1. hexagonal gadolinium sesquioxide [No. 164], (11-20) surface plane, 5.6 Å film: PBEsol+SOC net magnetization 2.78 μB/atom
2. YFeGe2 [R-3m], (11-20) surface, 8.0 Å film: r²SCAN (remark: not the ground state) net magnetization 0.63 μB/atom
3. OsKOBr4 [No. 12], two-dimensional (2D) nanosheet, 1 layer: r2SCAN+rVV10 (remark: doubtful) net magnetization 0.00 μB/atom
4. NaRuPb2O6 [P21/c], (001) surface, 12.1 Å film: r²SCAN net magnetization 0.13 μB/atom
5. Pt2FeTi [No. 139]: HSE12s net magnetization 0.88 μB/atom
6. Fe2PtAu, (110) film, about 8 Å thick, with Ag for the outermost Au: r²SCAN net magnetization 1.65 μB/atom
7. Al5Fe3 [No. 123], (110) surface plane, 4.1 Å film: r2SCAN+SOC net magnetization 0.77 μB/atom
8. Co2PtNi [I4/mmm]: PBEsol net magnetization 1.14 μB/atom
9. VZr2Te4 [No. 12], (110) surface plane, 11.2 Å film: r²SCAN net magnetization 0.36 μB/atom
10. FeCo8 [I4/mmm], (100) surface, 7.4 Å film: r²SCAN net magnetization 1.94 μB/atom
11. GdNbO4 (gadolinium orthoniobate) [No. 13]: PBEsol net magnetization 1.17 μB/atom
12. V2PtTe6 [No. 12], two-dimensional (2D) nanosheet, 2 layers: HLE17 net magnetization 0.43 μB/atom
13. Ni3PtCo [No. 160]: LDA net magnetization 0.78 μB/atom
14. AlFe5Mn2 [No. 139]: HISS (remark: doubtful: the run may have ended in a false, metastable or unconverged electronic or spin state) net magnetization 2.16 μB/atom
15. Ni3Fe2Mn [No. 123], (101) surface plane, 9.5 Å film: SCAN+rVV10 net magnetization 1.93 μB/atom
16. Au3Mn [No. 139], (100) surface plane, 4.0 Å film: BEEF-vdW net magnetization 1.11 μB/atom
17. L12 FePt3 [Pm-3m]: GAM net magnetization 1.21 μB/atom; vs experiment: Fe0.25Pt0.75 (alloy, Fm-3m): saturation moment per atom 0.94 μB (4.2 K, magnetization)
18. Ni5Ir4 [No. 139], (100) surface plane, 7.8 Å film: PBEsol net magnetization 0.26 μB/atom
19. PtRhFeMg [No. 216], (110) surface plane, 4.3 Å film: HISS (remark: doubtful: the cells may be in different spin or electronic states, so their differences needn't come from the stated change) net magnetization 1.16 μB/atom
20. NiMnP [No. 129], (100) surface plane, 8.4 Å film: r2SCAN+rVV10 net magnetization 1.17 μB/atom
21. PdCo3 [No. 139], (100) surface plane, 5.4 Å film: HSE06 (remark: doubtful: the run may have ended in a false, metastable or unconverged electronic or spin state) net magnetization 1.59 μB/atom
22. inverse Heusler GaCoMn2, (110) surface plane, 6.0 Å film: HISS net magnetization 2.33 μB/atom
23. Pb3Co11Si2 [No. 123]: HSE06 net magnetization 0.97 μB/atom
24. ErNa3Cl6 [No. 14], (010) surface plane, 7.3 Å film: PBEsol net magnetization 0.30 μB/atom
25. Cu2NiPd [No. 166], (11-20) surface plane, 5.2 Å film: HSEsol net magnetization 0.25 μB/atom
26. Pd6CoSb [No. 123]: r²SCAN net magnetization 0.42 μB/atom
27. CrCuBaTe3 [No. 11], (010) surface plane, 8.4 Å film: PBEsol net magnetization 0.50 μB/atom
28. CoNi2Cu [I4/mmm], (100) surface, 5.2 Å film: PBEsol net magnetization 0.78 μB/atom
29. MnAsSe, (001) film, about 8 Å thick (on the ordered crystal's own axes), with P for the outermost As: PBEsol net magnetization 0.33 μB/atom
30. PtSnV2Se8 [C2/m], sheet, 1 layer: LDA net magnetization 0.17 μB/atom
31. Cu2Ni3Co [No. 99]: LDA+SOC net magnetization 0.46 μB/atom
32. AlFe5Si4 [No. 123], (101) surface plane, 5.4 Å film: r²SCAN net magnetization 0.60 μB/atom